Computed values

| crystal | space group | case | theory | remark | result | experimental value |
|---|---|---|---|---|---|---|
| TiNb<sub>3</sub>S<sub>5</sub>Se<sub>3</sub> | P3m1, No. 156 | - | r2SCAN+rVV10 | - | B<sub>0</sub> 43 GPa | - |
| intermetallic ScPdCoIn | F-43m, No. 216 | - | DFT (LDA) | - | net magnetization 0.00 μB per atom | - |
| NiAuSn | I4/mmm | -1.5% uniaxial strain along [100] | DFT (LDA) | - | N(E) within ~0.2 eV of E<sub>F</sub> 0.648 states/eV per atom; elastic strain energy 1.240 meV/atom; σ (uniaxial, tension positive) -1.547 GPa | - |
| intermetallic CaGa<sub>3</sub>Al | I4mm, No. 107 | - | AM05+SOC | - | N(E) within ~0.2 eV of E<sub>F</sub> 0.208 states/eV per atom | - |
| Se<sub>2</sub>I | C2/m, No. 12 | - | DFT (LDA) | - | average volume per atom 29.4 Å³ per atom | - |
| HgTe | P3221 | -1% biaxial strain in the (11-20) plane | AM05 | - | elastic strain energy 1.409 meV/atom; average in-plane stress (tensile positive) -0.829 GPa | - |
| Heusler TiFe<sub>2</sub>Sn | - | [001], [110] shear strain component = +1.8% | DFT-HSE06 | - | calculated smallest direct gap 1.558 eV; elastic strain energy 2.035 meV/atom; τ<sub>shear</sub> 2.734 GPa | - |
| In<sub>2</sub>AlGa<sub>3</sub>As<sub>4</sub>P<sub>2</sub> | Cm, No. 8 | - | GFN1-xTB (tight binding) | - | alloy formation enthalpy from the P3m1 parent compounds InAl<sub>2</sub>As<sub>2</sub>P and InGa<sub>2</sub>As<sub>2</sub>P -21.68 meV/atom | - |
| barium palladium tin silicide (BaPdSnSi<sub>2</sub>) | I4mm, No. 107 | - | PET-OMAD-S (machine-learned potential) | - | lowest optical phonon frequency at Γ (imaginary shown as negative) 78.34 cm⁻¹ | - |
| Zr<sub>4</sub>CN<sub>2</sub>O | P2/m, No. 10 | - | TM | - | N(E) within ~0.2 eV of E<sub>F</sub> 0.299 states/eV per atom | - |
| MgIrAgAl | F-43m | - | DFT-HSE06 | - | c<sub>44</sub> 76.02 GPa; Hill-averaged Poisson ratio 0.351; longitudinal acoustic velocity (polycrystalline average) 4.582 km/s; transverse acoustic velocity v<sub>T</sub> in polycrystalline form 2.196 km/s; θ<sub>D</sub> from the mean sound velocity 296.8 K | - |
| intermetallic SrAu<sub>2</sub> | Fd-3m, No. 227 | in the unit cell of SrPd<sub>2</sub> | WC | - | calculated E<sub>gap</sub> 0.00 eV | - |
| intermetallic ScZr<sub>2</sub>Al<sub>6</sub> | P6/mmm, No. 191 | - | DFT-HSE06 | - | calculated E<sub>gap</sub> 0.00 eV | - |
| 3R-molybdenum diselenide | R3m, No. 160 | -1.2% biaxial strain parallel to (0001) | PBEsol on HSE06 bands + spin-orbit coupling | - | 300 K electron mobility averaged over x, y and z 198.4 cm²/Vs; 300 K electron mobility averaged within the strain plane 181.1 cm²/Vs; out-of-plane electron mobility at 300 K under in-plane strain 233.2 cm²/Vs; isotropically averaged hole mobility (T = 300 K) 146.5 cm²/Vs; mean in-plane hole mobility at 300 K (plane of strain) 167.5 cm²/Vs | MoSe2 (P63/mmc): electron mobility = 15 cm²/(V s) (298 K, n-type) |
| intermetallic Ta<sub>3</sub>W<sub>2</sub>Cu | P4/mmm, No. 123 | - | SevenNet-l3i5 (machine-learned potential) | - | average volume per atom 16.4 Å³ per atom | - |
| beryllium cadmium tin phosphide (BeCdSn<sub>2</sub>P<sub>4</sub>) | I-4, No. 82 | - | PET-OMat-S (machine-learned potential) | - | ΔE<sub>f</sub> -0.16 eV/atom | - |
| magnesium zinc cadmium oxide (Mg<sub>2</sub>ZnCdO<sub>4</sub>) | I-4, No. 82 | - | PBEsol+U | doubtful: it includes the strain energy of another functional's geometry | alloy formation enthalpy from the I-42d parent compounds MgCdO<sub>2</sub> and MgZnO<sub>2</sub> 9.199 meV/atom | - |
| intermetallic Ru<sub>3</sub>RhSn<sub>8</sub> | P422, No. 89 | - | rev-vdW-DF2 | - | N(E) within ~0.4 eV of E<sub>F</sub> 0.560 states/eV per atom | - |
| hafnium nitride (Hf<sub>4</sub>N) | Cmmm, No. 65 | - | r2SCAN+rVV10 | - | ΔE<sub>f</sub> -0.84 eV/atom | - |
| ordered MgS<sub>0.5</sub>Te<sub>0.5</sub> | P3m1, No. 156 | uniaxial strain ∥ [0001]: -3%, transverse dimensions constant | WC | - | calculated E<sub>gap</sub> 1.61 eV | - |
| LaHgS2 | Pmma | - | DFT-PBEsol | - | ΔE<sub>f</sub> -1.11 eV/atom | - |
| MgCd3Ge8 | R-3m | - | DFT-r2SCAN | - | N(E) within ~0.4 eV of E<sub>F</sub> 0.254 states/eV per atom; ω<sub>max</sub>(Γ) of the simulation cell 266.6 cm⁻¹; alloy formation enthalpy from the R-3m parent compounds MgGe<sub>2</sub> and CdGe<sub>2</sub> 8.494 meV/atom | - |
| intermetallic NiAuBi<sub>3</sub> | P2<sub>1</sub>/m, No. 11 | [010], [001] shear strain component = +6.75% | mBEEF | - | calculated E<sub>gap</sub> 0.00 eV | - |
| intermetallic VNb<sub>2</sub> | P-3m1, No. 164 | - | RPA@r2SCAN | - | ΔE<sub>f</sub> 0.06 eV/atom | - |
| PbHfO3 | R3m | - | DFT-PBEsol | - | ΔE<sub>f</sub> -2.66 eV/atom | - |
| indium tantalate (InTaO<sub>4</sub>) | Cmmm, No. 65 | - | DFT-r2SCAN | - | average volume per atom 12.4 Å³ per atom | InTaO4 (P2/c): volume = 11.98 Å³/atom (diffraction) |
| Sr4Bi2O | I4/mmm | on the lattice of Ca4Bi2O | HSEsol | - | calculated smallest direct gap 1.179 eV | - |
| beryllium cadmium zinc telluride (Be<sub>2</sub>Cd<sub>2</sub>ZnTe<sub>5</sub>) | R3m, No. 160 | - | DFT-PBEsol | - | CBM effective mass 0.12 m₀ | - |
| hafnium zirconium gallium antimonide (HfZr<sub>3</sub>Ga<sub>4</sub>Sb<sub>4</sub>) | I4mm, No. 107 | - | DFT-HSE06 | - | calculated E<sub>gap</sub> 0.00 eV | - |
| TiCr<sub>2</sub>SiC<sub>4</sub> | P3m1, No. 156 | - | DFT-r2SCAN | - | average volume per atom 10.9 Å³ per atom | - |
| ilmenite-type CaPbO3 | R-3 | - | TM | doubtful | directional harmonic mean hole mass ⟨1/m<sub>h</sub>*⟩⁻¹ 2.485 m₀ | - |
| SbAs<sub>3</sub>N<sub>4</sub>O<sub>4</sub> | P1, No. 1 | - | DFT-r2SCAN | - | CBM effective mass 0.52 m₀ | - |